Compound, Space group, System, observed, Method, Remark, Result
ordered Ta0.5Nb0.5C, "P4/mmm, no. 123", "(1 1 0)-oriented surface, film 8.9 angstroms in thickness", -, GGA-PBEsol, -, electron work function 3.60 eV
α-cristobalite SiO2, "P41212, no. 92", "(1 0 0)-oriented surface, film 5.0 angstroms in thickness", bulk SiO2 (phase not stated): band gap 9.0 eV (indirect), HSE06, -, calculated energy band gap 7.59 eV
In2GaAlN4, "P21, no. 4", "V_N× defect (next to 1 Ga and 3 In), 32-atom host supercell", -, PBE+D3, -, calculated largest gap near E_F 1.660 eV; calculated HOMO-LUMO gap 0.000 eV
InSbTe3, -, "Pb_Sb defect in a sheet, with 25% lead", -, GGA-PBEsol, doubtful, electron work function 4.91 eV
hexagonal WO3, P6/mmm, "(11-20) surface, 8.7 Å film", -, MACE-MPA-0 (machine-learned potential), -, surface energy γ 1.38 J/m^2
MgSnAs2, "R3m, no. 160", "V_Mg× defect, 28-atom supercell, referenced to the pure elements", -, PET-MAD-S 1.6 (machine-learned potential), -, E_f 3.64 eV
CsRbCu2Hf2N4, I-42m, -, -, GGA-PBE, doubtful: the gap is so narrow that the bands may be inverted, directionally averaged hole effective mass (harmonic mean) 1.567 mₑ
ordered Si0.5Ge0.25Sn0.25, "R3m, no. 160", -, -, MACE-MPA-0 (machine-learned potential), -, atomic volume 24.4 Å³/atom
Al2GeSiO7, "Cm, no. 8", "(0 1 0)-oriented surface, film 3.9 angstroms in thickness", -, GGA-PBEsol, -, electron affinity 4.53 eV
In3P2As, I-4m2, "(100) surface, 4.3 Å film", -, HSE03, -, calculated smallest valence-to-conduction band gap at the same k-point 2.177 eV
Rh, Fm-3m, -, -, optB88-vdW, -, electronic DOS in a window of about ±0.4 eV centered on the Fermi energy 1.438 states/eV per atom
AuAg3, "P63/mmc, no. 194", "(0001)-oriented surface, film 9.4 angstroms in thickness", -, RPBE, doubtful, electronic DOS in a window of about ±0.2 eV centered on the Fermi energy 0.210 states/eV per atom
NiB, "Cmcm, no. 63", "(0 0 1)-oriented surface, film 5.9 angstroms in thickness", -, GGA-PBEsol, -, electron work function 5.26 eV
ScLa2FeO6, "R-3, no. 148", -, -, GGA-PBE, not the ground state; doubtful: it includes the strain energy of another functional's geometry, E_f -2.88 eV atom⁻¹
orthorhombic FeTe2, -, "(0 1 0)-oriented surface, film 9.2 angstroms in thickness", -, GGA-PBEsol, doubtful, electron work function 4.75 eV
Cu2Sb-type MnAlGe, "P4/nmm, no. 129", "(1 0 0)-oriented surface, film 3.8 angstroms in thickness", -, MACE-MPA-0 (machine-learned potential), -, surface energy γ 1.31 J/m^2
gamma-CuI, "F-43m, no. 216", "(1 1 0)-oriented surface, film 19.0 angstroms in thickness", -, LDA, doubtful: it includes the strain energy of another functional's geometry, surface energy γ 0.25 J/m^2
MoC, "F-43m, no. 216", "(1 1 0)-oriented surface, film 6.6 angstroms in thickness", -, GGA-PBEsol, -, electronic DOS in a window of about ±0.2 eV centered on the Fermi energy 0.602 states/eV per atom
Co3Si2, "P-6m2, no. 187", "(11-20)-oriented surface, film 3.8 angstroms in thickness", -, LDA, doubtful: it includes the strain energy of another functional's geometry, surface energy γ 2.18 J/m^2
ordered GaSe0.5S0.5, -, "S_Se× defect in a sheet, 36-atom supercell, referenced to the pure elements", -, PET-OMat-S+D3(BJ) (machine-learned potential), -, E_f -0.40 eV
Mg14SiBi, Amm2, "neutral Mg vacancy (site 1 of 7), 32-atom cell", -, GGA-PBE, -, average outward displacement of the defect's nearest neighbors -0.044 Å; max. displacement of host atoms 0.074 Å
ordered CdS0.8Te0.2, "R3m, no. 160", -, -, MACE-MPA-0 (machine-learned potential), -, lowest Γ-point phonon frequency excluding acoustic modes (imaginary reported as negative) 23.43 1/cm
Al3Sn, I4/mmm, "(100) surface, 4.3 Å film", -, r²SCAN, doubtful: it includes the strain energy of another functional's geometry, surface energy γ 0.60 J/m^2
Fe2CoNi, "P4/mmm, no. 123", "(1 1 0)-oriented surface, film 8.1 angstroms in thickness", -, r²SCAN, -, largest atomic spin magnetic moment 3.115 Bohr magnetons
CdHgS2, R3m, "P substituting for S (next to 3 Cd and 1 Hg), 1 in 14", -, LDA, doubtful: it includes the strain energy of another functional's geometry, substitution energy E_sub 2.11 eV
GeSe2, "I-42d, no. 122", "P_Se defect, 1 out of 16", -, RPBE, doubtful: it includes the strain energy of another functional's geometry, substitution energy E_sub 1.49 eV
Li11Mg, "P-6m2, no. 187", "V_Li× defect (site 2 of 6), 48-atom host supercell", -, GGA-PBEsol, -, electronic DOS in a window of about ±0.4 eV centered on the Fermi energy 0.461 states/eV per atom
BaNCSI, "P21/m, no. 11", -, -, MACE-MPA-0+D3(BJ) (machine-learned potential), -, E_f -1.08 eV atom⁻¹
Cd2AsI, "R3m, no. 160", "(11-20)-oriented surface, film 6.7 angstroms in thickness", -, GGA-PBEsol, -, IP 5.31 eV
delta-GaSe, P63mc, "sheet, 4 layers", "GaSe (P63mc): band gap 2.3 eV (film, 3 layers, 77 K, scanning tunnelling spectroscopy)", PBE0@PBE, -, calculated energy band gap 2.63 eV
InGa2As3, "Imm2, no. 44", "(0 1 0)-oriented surface, film 6.2 angstroms in thickness", -, GGA-PBE, -, calculated smallest valence-to-conduction band gap at the same k-point 0.989 eV
NaMgVO4, "Cmcm, no. 63", -, -, GGA-PBE, -, "relative permittivity ε_r (electronic contribution, averaged over directions) 3.368; long-wavelength index of refraction (isotropic average) 1.835"